HgC3N2H6Cl2 (Fddd): calculated and measured properties

Volume
- expt.: 11.42 Å³/atom (123 K, diffraction)
- calculated, r²SCAN+rVV10: 11.14 Å³/atom